Simulation summary

formula  space group  system  functional  remark  result  lab value
CdPbSSe  P3m1, trigonal  -  GGA-PBE  -  calculated smallest direct gap 1.240 eV  -
Cd5S5SeZn  P31m, trigonal  -  PBEsol+D3(BJ)  doubtful: it includes the strain energy of another functional's geometry  formation energy -0.65 eV/atom  -
Ge6PbSn  Pm, monoclinic  +2% biaxial strain in the (100) plane, other dimensions held  GFN1-xTB (tight binding)  -  energy relative to the unstrained cell 8.878 meV/atom; mean in-plane stress, positive in tension 2.448 GPa  -
Co3InS2Sn  R-3m, rhombohedral  -  GGA-PBEsol  -  density 7.489 g/cm³; mean distance to the nearest neighbour 2.283 Å; lattice constant a 5.216 Å; lattice constant c 13.40 Å; mean distance from the In site to its 6 nearest neighbours 2.693 Å  a = 5.314, c = 13.488 Å (powder X-ray diffraction)
hcp Mg  P63/mmc  -  r²SCAN  -  density of states within about 0.2 eV of the Fermi level 0.384 states/eV per atom; mean Fermi velocity 9.350 10⁵ m/s  -
γ′-GaNi3  -  on the lattice of Ni3Si  GGA-PBEsol  -  lowest optical phonon at the zone centre (negative if imaginary) 188.2 cm⁻¹  -
CHf3N3Zr  I4mm, tetragonal  -  DFT-LDA  -  density of states within about 0.2 eV of the Fermi level 0.273 states/eV per atom  -
F2HY  P4/mmm, tetragonal  -  GGA-PBE  -  mean electronic relative permittivity 2.325  -
Ge2LaSbTe5  P3m1, trigonal  -  rev-vdW-DF2  -  volume 31.5 Å³/atom  -
MoS2Se2W  P-6m2, hexagonal  -  PBE+D3(BJ)  -  hole mass (harmonic mean over directions) 0.756 m_e; shear modulus (Hill average) 45.39 GPa; Young's modulus (Hill average) 108.9 GPa; elastic constant C11 218.6 GPa; elastic constant C12 46.29 GPa  -
FH2Sc  P4/mmm, tetragonal  -  GGA-PBEsol  -  hole mass (harmonic mean over directions) 0.641 m_e  -
MgMnSe2  P-4m2, tetragonal  -  PBE+U  -  electron effective mass 0.22 m_e  -
GeNb2Si3Zr2  Pm, monoclinic  -  optB88-vdW  doubtful: the average over energy may be far from the value at the Fermi level itself, and can even change the other way  density of states within about 0.2 eV of the Fermi level 0.480 states/eV per atom  -
S2YZr  R-3m, rhombohedral  at 6 GPa  TPSS  -  density of states within about 0.2 eV of the Fermi level 0.439 states/eV per atom; mean Fermi velocity 7.761 10⁵ m/s  -
HfS8SiZr2  Pmm2, orthorhombic  -  GGA-PBEsol  -  formation energy -0.97 eV/atom  -
Ga2N3Sc  P63mc, hexagonal  -  GGA-PBE  -  calculated smallest direct gap 2.080 eV  -